{"compound": "Be27PoS26", "space_group": "R3m", "method": "r2SCAN meta-GGA", "total magnetic moment per atom [Bohr magnetons per atom]": 0.00}
{"compound": "(H3O)HgF3", "space_group": "R-3", "method": "r2SCAN+rVV10", "total magnetic moment per atom [Bohr magnetons per atom]": 0.00}
{"compound": "Li3GdN2", "space_group": "Ia-3", "method": "r2SCAN+rVV10", "total magnetic moment per atom [Bohr magnetons per atom]": 0.00}
{"compound": "ordered AlSb0.2As0.8", "space_group": "I-4", "method": "r2SCAN+rVV10", "total magnetic moment per atom [Bohr magnetons per atom]": 0.00}
{"compound": "TaAs", "space_group": "I41md", "method": "r2SCAN meta-GGA", "total magnetic moment per atom [Bohr magnetons per atom]": 0.00}
{"compound": "Cs9SbTe3", "space_group": "Pm-3m", "method": "r2SCAN+rVV10", "total magnetic moment per atom [Bohr magnetons per atom]": 0.00}
{"compound": "W3O8(SO4)", "space_group": "P21", "method": "HSE06+D3", "total magnetic moment per atom [Bohr magnetons per atom]": 0.00}
{"compound": "L21 Ni2MnIn", "method": "r2SCAN meta-GGA", "total magnetic moment per atom [Bohr magnetons per atom]": 1.24, "experiment": "saturation moment per atom 1.1 μB (powder, ground-state spontaneous magnetisation)"}
{"compound": "AcI3", "space_group": "P63/m", "method": "r2SCAN meta-GGA", "total magnetic moment per atom [Bohr magnetons per atom]": 0.00}
{"compound": "Ca3HgTe3Se", "space_group": "Pm-3m", "method": "r2SCAN+rVV10", "total magnetic moment per atom [Bohr magnetons per atom]": 0.00}
{"compound": "KLaCuWO6", "space_group": "P21/m", "method": "HSE06 hybrid DFT", "total magnetic moment per atom [Bohr magnetons per atom]": 0.00}
{"compound": "Nb2Cu", "space_group": "Fmmm", "method": "r2SCAN meta-GGA", "total magnetic moment per atom [Bohr magnetons per atom]": 0.00}
{"compound": "W16O47(O2)", "space_group": "P1", "method": "r2SCAN meta-GGA", "total magnetic moment per atom [Bohr magnetons per atom]": 0.00}
{"compound": "Zr3Pb2C2", "space_group": "R-3m", "method": "r2SCAN+rVV10", "total magnetic moment per atom [Bohr magnetons per atom]": 0.00}
{"compound": "AgTaO3", "space_group": "Pnn2", "method": "r2SCAN meta-GGA", "total magnetic moment per atom [Bohr magnetons per atom]": 0.00}
{"compound": "BiAlTeO6", "space_group": "P312", "method": "r2SCAN meta-GGA", "total magnetic moment per atom [Bohr magnetons per atom]": 0.00}
{"compound": "Ti3O5(OH)2", "space_group": "Cm", "method": "HSE06 hybrid DFT", "total magnetic moment per atom [Bohr magnetons per atom]": 0.00}
{"compound": "La2Pd", "space_group": "Fd-3m", "method": "r2SCAN meta-GGA", "total magnetic moment per atom [Bohr magnetons per atom]": 0.00}
{"compound": "Ti9Ru15Ge8", "space_group": "P42/nnm", "method": "r2SCAN meta-GGA", "remark": "the magnetic order is undecided", "total magnetic moment per atom [Bohr magnetons per atom]": 0.00}
{"compound": "SnGe3Te4", "space_group": "R-3m", "method": "r2SCAN+rVV10", "total magnetic moment per atom [Bohr magnetons per atom]": 0.00}
{"compound": "La2PaO3Te2", "space_group": "P4/nmm", "method": "r2SCAN meta-GGA", "remark": "the magnetic order is undecided", "total magnetic moment per atom [Bohr magnetons per atom]": 0.12}
{"compound": "KPb12MoS14", "space_group": "R-3", "method": "r2SCAN+rVV10", "remark": "the magnetic order is undecided", "total magnetic moment per atom [Bohr magnetons per atom]": 0.11}
{"compound": "AlTaO4", "space_group": "I41md", "method": "r2SCAN+rVV10", "total magnetic moment per atom [Bohr magnetons per atom]": 0.00}
{"compound": "Hf4Os7Ge6", "space_group": "Im-3m", "method": "r2SCAN meta-GGA", "total magnetic moment per atom [Bohr magnetons per atom]": 0.00}